Calculated properties

We ran LDA on a two-dimensional crystal of VTe2 (remark: without LO-TO splitting) and found that its ω_max(Γ) is 320 cm-1.
When AgCrTe2 in R3m, no. 160 (+3% biaxial strain in the (0001) plane) is calculated with LDA, the atomic volume is 25.5 Å3/atom.
When PdNiSi2 in P2_1/m, no. 11 is calculated with LDA, the average DOS within approximately ±0.2 eV of the Fermi level is 0.309 states/eV per atom.
We ran PBE on W2AlN in P6_3/mmc, no. 194 (-3% biaxial strain in the (11-20) plane) and found that its ε⊥ (normal to the (11-20) plane) is 3.601 %.
When Lu2Si2O7 in C2/m (-2.4% uniaxial strain along [100]) is calculated with PBEsol, the a-axis length is 6.584 Å, the b-axis lattice constant is 8.908 Å, the unit-cell parameter c is 4.788 Å, the crystal density is 6.270 g/cc, the mean nearest-neighbor separation is 1.734 Å and the shortest O–neighbor distance in the first coordination shell is 1.624 Å. In the lab, Lu2Si2O7 (C2/m) shows a = 6.762, b = 8.835, c = 4.711 Å (293 K, X-ray diffraction, on the paper's own axes). In the lab, unstrained Lu2Si2O7 (thortveitite type, monoclinic, C2/m) shows a density of 6.23 g/cm³.
We ran MACE-MPA-0 (machine-learned potential) on tetragonal Mo2N and found that its atomic volume is 12.3 Å3/atom. Measurements on it find a volume of 11.76 Å³/atom (diffraction).
We ran PET-MAD-S 1.6 (machine-learned potential) on Pt5SnPb in P4/mmm, no. 123 and found that its C44 is 40.76 GPa, its polycrystalline Poisson's ratio ν (Hill average) is 0.375, its polycrystalline P-wave velocity is 3.484 km s⁻¹, its transverse acoustic velocity vT in polycrystalline form is 1.559 km s⁻¹ and its Debye temperature from elastic wave velocities is 199.1 K.
We ran vdW-DF-cx on Nb4As3P in Cm, no. 8 and found that its average DOS within approximately ±0.4 eV of the Fermi level is 0.283 states/eV per atom.
We ran LDA on SnPbO2 in Cm (remark: doubtful) and found that its harmonic average of the effective mass of holes over crystal directions is 1.439 m0.
We ran PBEsol on InSbSeTe2 in Imm2, no. 44 (+2.4% biaxial strain in the (001) plane) and found that its calculated band gap Eg is 0.00 eV.
We ran PBE on a two-dimensional crystal of GeBi2Te4 (+2% uniaxial strain along a shortest lattice vector, other dimensions held) (remark: doubtful: the gap is so narrow that the bands may be inverted) and found that its effective mass of electrons is 0.09 m0.
We ran r²SCAN on Pb3In2O5F2 in I4/mmm, no. 139 and found that its calculated smallest direct gap is 2.617 eV.
When rutile MgF2 is calculated with PBEsol, the atomic volume is 10.9 Å3/atom. In the lab, it shows a volume of 10.88 Å³/atom (diffraction).
We ran PET-MAD-S 1.6 (machine-learned potential) on HfNb3S8 in P2/m (remark: doubtful: it includes the strain energy of another functional's geometry) and found that its energy relative to the P-3m1 ordering is -0.905 meV/atom.
When Eu2MnGa8 in P4/mmm is calculated with PBE+U, the maximum site-projected spin moment is 6.670 μB.
We ran PBE on K2AgF4 in Cmmm, no. 65 and found that its atomic volume is 19.7 Å3/atom. In experiments on K2AgF4 (Cmce), the volume is 17.95 Å³/atom (200 K, diffraction).